First-principles data

When the (110) surface of L10 IrV (P4/mmm) (5.8 Å film) is calculated with r2SCAN, the N(E) within ~0.2 eV of E_F is 1.174 states/eV per atom.

We ran PET-OMat-S (machine-learned potential) on the (10-10) surface of 1T-NiTe2 (P-3m1) (film thickness 6.7 Å) and found that its surface energy γ is 0.34 J/m2.

When the (100) surface of TaAs (I41md) (5.2 Å film) is calculated with PBEsol, the vacuum work function is 4.74 eV.

When a neutral vacant barium site in Ba2SrTi3O9 (Pmm2) (30-atom supercell) is calculated with PBE, the mean radial displacement of the defect's first coordination shell (positive outward) is 0.030 Å and the largest displacement magnitude among host-lattice atoms is 0.133 Å.

When MoSeTe (P63mc) is calculated with r2SCAN+rVV10, the electron effective mass is 0.55 m_0.

We ran r2SCAN+D3(BJ) on a two-dimensional (2D) nanosheet of 3R-MoSSe (1-layer-thick film) (remark: doubtful) and found that its CBM depth below vacuum is 3.81 eV.

When neutral hydrogen at an interstitial site in Ti2CN (Pmmn) (32-atom supercell) is calculated with r2SCAN, the largest displacement magnitude among host-lattice atoms is 0.120 Å.

When a neutral vacant indium site (site 3 of 3) in In5AlP6 (P-4m2) (24-atom supercell) is calculated with PBE, the mean radial displacement of the defect's first coordination shell (positive outward) is -0.108 Å and the largest displacement magnitude among host-lattice atoms is 0.111 Å.

We ran PBE on ordered Ta0.5Nb0.5C (P-6m2) and found that its volume per atom is 11.6 Å^3/atom.

When a (110)-oriented film of InP (thickness of about 13 Å, with substitution of the outermost P by As) is calculated with HSE06@PBE, the VBM depth below vacuum is 5.33 eV.

When the (11-20) surface of wurtzite CdSe (P63mc) (4.3 Å film) is calculated with PBE, the computed electronic band gap is 2.15 eV. When bulk CdSe (hexagonal, P63mc) is measured, the band gap is 1.7 eV.

When the (101) surface of NaGaSe2 (I4/mcm) (film thickness 7.4 Å) is calculated with PBE+D3(BJ) (remark: doubtful: it includes the strain energy of another functional's geometry), the surface energy γ is 0.62 J/m2.

We ran PBE0@PBE on Sb4S3Te3 (C2/m) (remark: doubtful: the step to a band edge, which was taken from another method's bands, may not hold here) and found that its computed electronic band gap is 0.00 eV.

We ran optB86b-vdW on CoAg (P-6m2) and found that its N(E) within ~0.4 eV of E_F is 1.108 states/eV per atom, its spin polarization ratio near the Fermi energy is -73.71 % and its largest atomic spin magnetic moment is 1.696 Bohr magnetons.

We ran LDA on the (0001) surface of hcp Sc (P63/mmc) (film thickness 10.2 Å) and found that its N(E) within ~0.2 eV of E_F is 2.561 states/eV per atom.

We ran r2SCAN+rVV10 on an iron dopant on a molybdenum site in ordered W0.75Mo0.25S2 (Imm2) (1 in every 4 substituted) (remark: doubtful: it includes the strain energy of another functional's geometry) and found that its ΔE_sub is 3.54 eV.

We ran PBE on MoWMn2Co4P4 (Pm) and found that its net spin moment is 0.53 μB per atom.

When a gold dopant on a cadmium site in ZrCd2 (Fd-3m) (1 in every 16 substituted) is calculated with PBE, the lattice parameter along the a axis is 7.986 Å, the average distance from the dopant site to its 6 nearest neighbors is 2.813 Å and the volume change per atom is -0.605 %.

When the (100) surface of double perovskite Sr2MgWO6 (I4/m) (film thickness 8.3 Å) is calculated with LDA (remark: doubtful: it includes the strain energy of another functional's geometry), the surface energy γ is 1.75 J/m2.

We ran LDA on the (100) surface of TiNiSi (P4/nmm) (film thickness 3.6 Å) and found that its vacuum work function is 4.11 eV.

When Li4MgHg2Ge (R3m) is calculated with PBEsol, the N(E) within ~0.4 eV of E_F is 0.247 states/eV per atom.

When the (110) surface of ordered Zr0.5Ti0.5O2 (C2/m) (film thickness 11.0 Å) is calculated with LDA, the computed smallest direct gap is 3.241 eV. In experiments on bulk Zr0.5Ti0.5O2 (alloy, Pbcn), the band gap is 3.65 eV (diffuse reflectance at room temperature).

When TiWSi4 (F222) is calculated with PBE, the volume per atom is 13.9 Å^3/atom.

We ran r2SCAN on the (110) surface of PtAgCuZn (Pmm2) (8.9 Å film) and found that its surface energy γ is 1.17 J/m2.